Computed values

At the DFT-r2SCAN level, Al2As3Ga (space group Cm) shows an a-axis length of 13.31 angstrom, a b-axis length of 4.014 angstrom, a lattice constant c of 11.34 angstrom, a density ρ of 4.223 g/cm^3 and a mean nearest-neighbor separation of 2.456 angstrom.
According to vdW-DF-cx, cubic Laves phase Ni2Zr has a cell volume per atom of 13.6 Å^3/atom. When it is measured, the volume is 13.78 Å³/atom (diffraction).
According to DFT-PBE, Li7O6Ta (space group R3) (remark: doubtful: it includes the strain energy of another functional's geometry) has a formation energy per atom of -2.17 eV atom⁻¹.
According to rSCAN, an isolated sheet of GeSeSnTe (-0.8% uniaxial strain in its plane, at right angles to a shortest lattice vector) (remark: doubtful) has an electron affinity χ of 3.16 eV.
According to DFT-PBEsol, ClHLi2S (space group Imma) has an ε_s of 5.0.
According to DFT-PBEsol, Be3Cd3SSe5 (space group P3m1) has an electron effective mass m* of 0.15 mₑ.
At the DFT-r2SCAN level, an isolated sheet of CdH2O2 (-1% biaxial strain in its plane) shows a calculated band gap of 2.88 eV.
According to DFT (LDA), Ge7Si5 (space group Cm) (-3.6% biaxial strain in the (001) plane, other dimensions held) has a calculated minimum direct band gap of 0.561 eV.
At the DFT-PBE level, Ge2STe (space group Pm) (+1.6% biaxial strain in the (100) plane, other dimensions held) (remark: doubtful) shows an energy difference ΔE with respect to the unstrained lattice of 1.977 meV/atom.
At the rigid-ion Morse (force field) level, O4SiTi (space group Fmmm) shows a Voigt–Reuss–Hill shear modulus of 23.17 GPa, a VRH Young's modulus of 64.45 GPa, a Poisson's ratio (Hill) of 0.391, a longitudinal wave speed c_L in a polycrystal of 8.327 km s⁻¹, a polycrystalline shear wave velocity of 3.524 km s⁻¹ and a Debye temperature from elastic constants of 431.6 K.
According to PET-OMat-S (machine-learned potential), TbYNi4 (space group F-43m) (-2% biaxial strain in the (001) plane) has an energy difference ΔE with respect to the unstrained lattice of 6.026 meV/atom and a direction-averaged in-plane stress σ_ip (positive for tension) of -3.305 GPa.
According to DFT-PBE, BaBi2Pd2 (space group P4/mmm) has a B_0 of 48 GPa.
According to DFT-PBEsol, BaO6Sb2 (space group P-31m) (-1.2% biaxial strain in the (11-20) plane) has a strain component in the direction normal to (11-20) of 0.959 %.
At the PBE+D3(BJ) level, AsIW (space group P-6m2) (at 4 GPa) shows a cell volume per atom of 19.8 Å^3/atom.
According to DFT-PBEsol, rock-salt AgBr has a Poisson's ratio (Hill) of 0.406, a longitudinal wave speed c_L in a polycrystal of 3.125 km s⁻¹, a polycrystalline shear wave velocity of 1.245 km s⁻¹ and a Debye temperature from elastic constants of 148.1 K. In the lab, it shows a Poisson's ratio of 0.399 (rock salt, single crystal, 300 K, Hill average of measured single-crystal constants, ultrasonic pulse), a longitudinal speed of sound of 2.9 km/s and a Debye temperature of 140 K (calorimetric).
According to DFT-PBE, N2NbZr (space group P-6m2) (+3% biaxial strain in the (0001) plane) has a D(E) averaged from about 0.2 eV below to about 0.2 eV above E_F of 0.500 states/eV per atom, an average Fermi velocity of 3.964 10⁵ m/s, an energy difference ΔE with respect to the unstrained lattice of 36.27 meV/atom and a direction-averaged in-plane stress σ_ip (positive for tension) of 15.72 GPa.
At the PET-OMat-S (machine-learned potential) level, FeNbO6Pb2 (space group Amm2) shows a B_0 of 97 GPa.
According to DFT-PBE, Al2LaLuO6 (space group I-42m) (-2% uniaxial strain along [110]) has a direction-averaged hole mass m_h (harmonic mean) of 1.061 mₑ, an energy difference ΔE with respect to the unstrained lattice of 3.286 meV/atom and a tension-positive uniaxial stress of -5.059 GPa.
According to DFT-PBEsol, TeTi (space group Fm-3m) (remark: not the ground state) has a net spin moment of 0.27 μ_B/atom.
According to DFT-PBEsol, As2NiV (space group Pmn21) (+1.6% uniaxial strain along [100], other dimensions held) has a D(E) averaged from about 0.2 eV below to about 0.2 eV above E_F of 0.625 states/eV per atom, a spin polarization near the Fermi level of -35.59 %, a largest local spin magnetic moment μ_spin of 0.810 Bohr magnetons, an energy difference ΔE with respect to the unstrained lattice of 1.664 meV/atom and a tension-positive uniaxial stress of 2.604 GPa.
According to GLLB-SC, HfO8TiZr2 (space group Cm) has an electron effective mass m* of 1.56 mₑ.
At the DFT-PBE level, MgN2Zn2 (space group P-3m1) shows a density ρ of 5.396 g/cm^3, a mean nearest-neighbor separation of 2.104 angstrom, an a-axis length of 3.342 angstrom, a lattice constant c of 5.825 angstrom and a mean bond length between the Mg site and its 6 nearest neighbours of 2.352 angstrom.
At the SCAN level, Ta2Nb2CN3 (space group P-6m2) (+1.6% biaxial strain in the (0001) plane, other dimensions held) (remark: doubtful) shows a D(E) averaged from about 0.2 eV below to about 0.2 eV above E_F of 0.376 states/eV per atom.
According to rev-vdW-DF2, VSnPtSe6 (space group P3m1) (-1% biaxial strain in the (0001) plane) has a strain component in the direction normal to (0001) of 1.226 %.